Simulation summary

Mo6S7Br (P1), middle pair by r2SCAN => calculated widest band gap in the vicinity of the Fermi level 0.834 eV, calculated E_gap (HOMO-LUMO) 0.000 eV
magnesium zinc oxide (Mg3Zn5O8) (Fmm2) by rVV10 => calculated widest band gap in the vicinity of the Fermi level 1.234 eV, calculated E_gap (HOMO-LUMO) 1.234 eV
ZnCd4S4Te (I-4m2), Br_S (next to 4 Cd), 1 in 12 by PBEsol => calculated widest band gap in the vicinity of the Fermi level 0.297 eV, calculated E_gap (HOMO-LUMO) 0.000 eV
barium yttrium copper selenide (BaYCuSe3) (Cmcm), Cl_Se (4-fold site), 1 in 18 by HSE06 => calculated widest band gap in the vicinity of the Fermi level 1.802 eV, calculated E_gap (HOMO-LUMO) 0.000 eV
AlAsSe3 (C2/m) by HSE06+D3(BJ) => calculated widest band gap in the vicinity of the Fermi level 1.515 eV, calculated E_gap (HOMO-LUMO) 1.515 eV
chalcopyrite ZnGeAs2, Ni_Zn, 10% Ni by LC-ωPBE (remark: doubtful: a hybrid seldom loses a moment, so this one has probably kept a false state from its start) => calculated widest band gap in the vicinity of the Fermi level 3.736 eV, calculated E_gap (HOMO-LUMO) 3.736 eV, total magnetic moment per cell 0.002 Bohr magnetons, highest spin moment of any atom 0.195 Bohr magnetons; vs experiment: undoped ZnGeAs2 (I-42d): band gap 1.15 eV
indium gallium arsenide (In3Ga5As8) (P1), neutral V_In (site 3 of 3), 32-atom cell by HSE06 => calculated widest band gap in the vicinity of the Fermi level 0.606 eV, calculated E_gap (HOMO-LUMO) 0.000 eV
strontium tin oxide (Sr2SnO4) (Pbam), neutral V_Sn, 28-atom cell by GW (G0W0@HSE06) (remark: doubtful) => calculated widest band gap in the vicinity of the Fermi level 2.530 eV; vs experiment: undoped Sr2SnO4 (Cmce): optical gap 4.6 eV (roughly, at an unstated temperature, by optical absorption)
magnesium cadmium sulfide (Mg2Cd3S5) (R-3m), In_Cd (site 2 of 2), 1 in 9 by HSE06 => calculated widest band gap in the vicinity of the Fermi level 1.592 eV, calculated E_gap (HOMO-LUMO) 0.000 eV
delafossite InCuO2 (R-3m) by HSE06 => calculated widest band gap in the vicinity of the Fermi level 1.685 eV, calculated E_gap (HOMO-LUMO) 1.685 eV
CuBa2O2F (R-3m), Mg_Cu, 1 in 7 by HISS => calculated widest band gap in the vicinity of the Fermi level 3.091 eV, calculated E_gap (HOMO-LUMO) 0.710 eV, total magnetic moment per cell 1 Bohr magnetons, highest spin moment of any atom 0.045 Bohr magnetons
manganese iron tantalum oxide (Mn2FeTaO6) (R3), neutral V_Mn (site 2 of 2), 40-atom cell by r2SCANh => calculated widest band gap in the vicinity of the Fermi level 1.499 eV, calculated E_gap (HOMO-LUMO) 1.499 eV, total magnetic moment per cell 23 Bohr magnetons, highest spin moment of any atom 4.330 Bohr magnetons
post-perovskite MgGeO3 (Cmcm) by GW (G0W0@r2SCAN) => calculated widest band gap in the vicinity of the Fermi level 5.412 eV, calculated E_gap (HOMO-LUMO) 5.412 eV; vs experiment: MgGeO3 (Pbca): optical gap 5.68 eV (polycrystal, 295 K, diffuse reflectance)
Cd3Mg3Se4Te2 (P3m1), Bi_Te (next to 4 Cd), 1 in 8 by DD-r2SCANH => calculated widest band gap in the vicinity of the Fermi level 0.619 eV, calculated E_gap (HOMO-LUMO) 0.000 eV
NaLiBa2H6 (P4/mmm), Cd substituting for Na, 1 in 4 by LDA => calculated widest band gap in the vicinity of the Fermi level 1.765 eV, calculated E_gap (HOMO-LUMO) 0.000 eV
AlGa2AsSb2 (Pm), In_Ga (site 1 of 4), 1 in 8 by HSE12 => calculated widest band gap in the vicinity of the Fermi level 0.788 eV, calculated E_gap (HOMO-LUMO) 0.788 eV